crystal & symmetry & system & functional & remark & result & experimental value \\
\hline
titanium tantalum carbide (Ti3Ta2C4) & P-3m1 & (01-14) surface & r2SCAN & - & work function Φ 3.95 eV & - \\
CaNdYBeO5 & Pna21 & - & r2SCAN & - & incompressibility 159 GPa & - \\
BeAl2SiN4 & Pc & - & r²SCAN+rVV10 with independent particles and HSE06's gap, at long wavelengths & - & static birefringence Δn (IPA) 0.031; zero-frequency IPA refractive index n(0) 2.01 & - \\
9R-BaMnO3 & R-3m & - & Boltzmann equation in r²SCAN+U & - & relative contribution of phonon coherences to the lattice thermal conductivity at room temperature (BTE, r2SCAN+U) 5.00 %; mean fractional linewidth ⟨Γ/ω⟩ at room temperature from the r2SCAN+U phonon Boltzmann equation 1.50 % & - \\
scandium vanadium oxide (ScV2O6) & P1 & - & r²SCAN+U & - & theoretical density 4.17 g cm⁻³; formation energy with respect to competing phases 81 meV/atom & - \\
ScAl7N8 & Cm & - & HSE06 & - & calculated band gap 5.36 eV & - \\
GeSi7 & P-43m & - & HSE06 & - & calculated lowest direct bandgap 0.96 eV & - \\
sodium copper hafnium sulfide (Na2Cu2HfS4) & C2/m & - & MPB, on r²SCAN with the gap of HSE06 & - & minimum waveguide pitch (two guides, λ = 1310 nm) 1196 nm & - \\
thulium silver tungsten oxide (TmAgW2O8) & C2/m & - & r2SCAN & - & incompressibility 124 GPa & - \\
K-Na compound KNa2 & P63/mmc & - & r2SCAN & - & ρph(300 K) along the best-conducting direction (r2SCAN) 9.68 μΩ·cm & - \\
Li4V3OF11 & P1 & - & r²SCAN+U & - & shear modulus G 37 GPa; modulus of elasticity in tension 94 GPa & - \\
gadolinium copper oxide (Gd3CuO6) & P-1 & temperature: 300, grain: 20 & Boltzmann equation in the hybrid HSE06 & without scattering by spins & mean phonon thermal conductivity at room temperature from Boltzmann transport with the HSE06 hybrid functional 3.42 W/m-K; lattice thermal conductivity along the least conductive direction at room temperature (BTE, HSE06) 2.92 W/m-K; lattice thermal conductivity anisotropy ratio κ_max/κ_min at room temperature (BTE, HSE06) 1.33; κl,avg (HSE06, T = 300 K, grain size 20 nm) 1.99 W/m-K & - \\
alpha-Ta2C & P-3m1 & - & isotropic Eliashberg theory in r²SCAN & - & isotropic Migdal–Eliashberg critical temperature 0.0 K & superconducting temperature = 3.26 K \\
Nb-Pd compound NbPd2 & Immm & - & r2SCAN & - & shear modulus G 80 GPa; modulus of elasticity in tension 214 GPa & - \\
mercury zinc sulfide (HgZnS2) & R3m & - & a fit to the RPA's screening (on r²SCAN's bands) & - & inverse range of the dielectric screening 1.25 Å⁻¹ & - \\
scandium titanium germanide (Sc2Ti3Ge4) & P21/c & (001) surface & r2SCAN & - & surface energy 1.67 J/m2 & - \\
Sr2ZnGe2OS6 & P-421m & - & DD-r²SCANH with spin-orbit coupling & - & calculated band gap 4.38 eV & band gap = 3.3 eV (powder, 295 K, diffuse reflectance) \\
tantalum palladium selenide (Ta2Pd3Se8) & Pbam & - & r²SCAN's bands fitted to HSE06's (with spin-orbit coupling) & - & energy gap Eg of the band structure used, at the HSE06+SOC level 1.13 eV & - \\
Tc-Pd-Pt compound Tc2PdPt8 & C2/m & (112) surface & r2SCAN & - & work function Φ 5.46 eV & - \\
aluminum molybdenum oxide (Al2Mo3O12) & Pbcn & - & MPB, on r²SCAN with the gap of HSE06 & - & shortest anomalous-dispersion wavelength λ_min of a waveguide 726 nm & - \\
ScTaC & Pmmn & - & r2SCAN & - & magnetic moment per atom 0.00 μB per atom & - \\
half-Heusler TiNiSn & F-43m & - & r2SCAN & - & theoretical density 7.27 g cm⁻³; formation energy with respect to competing phases -144 meV/atom; E_coh per atom 4.78 eV per atom & density = 7.14 g/cm³ (AgAsMg type, powder, X-ray density) \\
rubidium yttrium fluoride (Rb3YF6) & I4/mmm & - & r²SCAN0, of the electrons alone, at long wavelengths & - & Δn 0.023; RI 1.345 & - \\
gallium aluminum antimonide (GaAl4Sb5) & I-4 & (100) surface & r²SCAN+rVV10 & - & surface energy 0.84 J/m2 & - \\